* cubic Ge3C5 (space group P-43m): PBEsol static dielectric constant 10.9
* Cu3Au-type ZrIr3, +1% biaxial strain parallel to (001): MACE-MPA-0 (machine-learned potential) (remark: without LO-TO splitting) highest zone-center phonon 187 cm⁻¹
* MgLa2Ni2 (space group P4/mbm), +2% biaxial strain in the (001) plane: PBEsol (remark: doubtful) density of states within about 0.2 eV of the Fermi level 0.829 states/eV per atom, energy relative to the unstrained cell 4.327 meV/atom
* Hg6Si2O7, sheet, +2.4% uniaxial strain along a shortest lattice vector: PBE calculated band gap 1.92 eV
* trigonal ordered Sn0.2Si0.8C (space group P3m1): GW (G₀W₀@PBE) calculated band gap 1.31 eV
* LaRhSi3 (space group I4mm): PBE volume 18.1 Å³ per atom
* orthorhombic nickel monosilicide (NiSi) (space group Pmmn): LDA volume 11.0 Å³ per atom; vs experiment: NiSi (Pnma): volume = 12.09 Å³/atom (diffraction)
* rutile nickel fluoride (space group P42/mnm), (001) plane strained biaxially by +1.6%, remaining dimensions unchanged: PBEsol electron effective mass 2.15 electron masses
* monoclinic HfNb2N3 (space group P2/m), at 10 gigapascals: revTPSS density of states within about 0.4 eV of the Fermi level 0.389 states/eV per atom
* orthorhombic CrTaNbC3 (space group Amm2), ferromagnetic: RPBE magnetic moment 0.36 μB per atom
* tetragonal ordered Zr0.5Ti0.5S2 (space group I-4m2), +2% biaxial strain parallel to (110): PET-OMat-S (machine-learned potential) energy relative to the unstrained cell 3.358 meV/atom, mean in-plane stress, positive in tension 1.186 GPa
* BiAsO4 (space group I-4): TPSS formation energy -1.19 eV per atom; vs experiment: BiAsO4 (phase not stated): formation enthalpy = -795.21 kJ/mol, or -1.3736 eV/atom (298.15 K)
* trigonal CrTiNbN3 (space group P3m1): PBE lattice constant a 3.030 Å, lattice constant c 14.70 Å, density 6.672 g/cm³, mean distance to the nearest neighbour 2.116 Å, shortest distance from Cr to its first shell of neighbours 2.064 Å, longest distance from Cr to its first shell of neighbours 2.110 Å
* tetragonal C3Si (space group P-4m2), -1% biaxial strain parallel to (001): PBEsol volume 7.8 Å³ per atom
* orthorhombic Y2PF3 (space group Cmmm), at 6 gigapascals: r2SCAN (remark: doubtful: two programs disagree under PBEsol) lowest optical phonon at the zone centre (negative if imaginary) -90.25 cm⁻¹
* B20 cobalt monosilicide, -4.5% biaxial strain parallel to (001): GFN1-xTB (tight binding) volume 11.0 Å³ per atom